{"compound": "rock-salt strontium oxide", "system": "under biaxial strain of +1% in the (111) plane, other dimensions fixed", "observed": "unstrained SrO (Fm-3m): electron mass 0.77 m_e (polaron, Hall mobility)", "method": "PBEsol+D3(BJ)", "electron effective mass m* [m₀]": 0.50}
{"compound": "InAl3P4", "space_group": "P-4m2", "method": "PBEsol+D3", "remark": "doubtful", "electron effective mass m* [m₀]": 0.32}
{"compound": "wurtzite Si0.5Ge0.5", "system": "under biaxial strain of -2.4% in the (0001) plane, other dimensions fixed", "method": "GGA-PBE", "electron effective mass m* [m₀]": 0.26}
{"compound": "zinc-blende aluminum phosphide", "space_group": "F-43m", "system": "at p = 6 GPa", "method": "PBEsol+D3", "electron effective mass m* [m₀]": 0.30}
{"compound": "vacancy-ordered double perovskite rubidium hexachlorozirconate", "space_group": "Fm-3m", "system": "fixed Rb2TiCl6 cell", "method": "r²SCAN", "remark": "doubtful", "electron effective mass m* [m₀]": 1.67}
{"compound": "BaAg2S2", "space_group": "I4/mmm", "method": "GGA-PBE", "electron effective mass m* [m₀]": 0.18}
{"compound": "GaAlN2", "space_group": "R-3m", "method": "LDA", "electron effective mass m* [m₀]": 0.33}
{"compound": "Ruddlesden-Popper Ba2SnO4", "space_group": "I4/mmm", "system": "+1.6% uniaxial strain along [001], other dimensions held", "method": "GLLB-SC", "electron effective mass m* [m₀]": 0.46}
{"compound": "YIn2Cu3O6", "space_group": "C2/m", "method": "GGA-PBEsol", "electron effective mass m* [m₀]": 0.61}
{"compound": "NaCl-type potassium bromide", "observed": "electron mass 0.7 m_e (polaron mass, low temperature, cyclotron resonance)", "method": "GGA-PBEsol", "electron effective mass m* [m₀]": 0.37}
{"compound": "ZnO (zinc oxide)", "space_group": "F-43m", "observed": "ZnO (P63mc): electron mass 0.27 m_e (mean value)", "method": "r²SCAN", "electron effective mass m* [m₀]": 0.18}
{"compound": "zinc-blende cadmium selenide", "system": "uniaxially strained by -2.4% along [001], zero transverse strain", "observed": "CdSe (F-43m): electron mass 0.119 m_e (film, doped, 10.5 nm, 4.2 K, cyclotron resonance)", "method": "GGA-PBEsol", "electron effective mass m* [m₀]": 0.05}
{"compound": "zinc-blende gallium phosphide", "space_group": "F-43m", "system": "under biaxial strain of +1% in the (001) plane, other dimensions fixed", "observed": "unstrained GaP (zincblende, F-43m): electron mass 0.35 m_e (X minimum)", "method": "r²SCAN", "electron effective mass m* [m₀]": 0.33}
{"compound": "Ga2InN3", "space_group": "P3m1", "method": "TPSS", "remark": "doubtful: the gap is so narrow that the bands may be inverted", "electron effective mass m* [m₀]": 0.05}
{"compound": "B1 strontium selenide", "method": "r²SCAN", "electron effective mass m* [m₀]": 0.40}
{"compound": "B1 lithium chloride", "system": "biaxially strained by +3.6% in the (001) plane", "method": "GGA-PBEsol", "electron effective mass m* [m₀]": 0.46}
{"compound": "AlB2N2P", "space_group": "I-4m2", "system": "-2.4% biaxial strain in the (001) plane", "method": "GGA-PBE", "electron effective mass m* [m₀]": 0.34}
{"compound": "antifluorite rubidium sulfide", "space_group": "Fm-3m", "system": "biaxially strained by +1.6% in the (001) plane", "method": "PBE+D3(BJ)", "electron effective mass m* [m₀]": 0.34}
{"compound": "Sc2GaN3", "space_group": "I4/mmm", "system": "uniaxially strained by -4.5% along [001], zero transverse strain", "method": "GGA-PBE", "electron effective mass m* [m₀]": 0.25}
{"compound": "GaAl2BN4", "space_group": "I-42m", "system": "under biaxial strain of +1.6% in the (100) plane, other dimensions fixed", "method": "rVV10", "electron effective mass m* [m₀]": 0.45}
{"compound": "ordered NaI0.75Cl0.25", "space_group": "Pm-3m", "method": "GGA-PBEsol", "electron effective mass m* [m₀]": 0.29}
{"compound": "wurtzite boron nitride", "method": "GGA-PBE", "electron effective mass m* [m₀]": 0.42}
{"compound": "HfPtSi", "space_group": "F-43m", "method": "vdW-DF-cx", "electron effective mass m* [m₀]": 1.02}
{"compound": "zinc-blende ZnS", "space_group": "F-43m", "system": "at p = 3 GPa", "observed": "ZnS (cubic, F-43m) at ambient pressure: electron mass 0.34 m_e", "method": "AM05", "electron effective mass m* [m₀]": 0.18}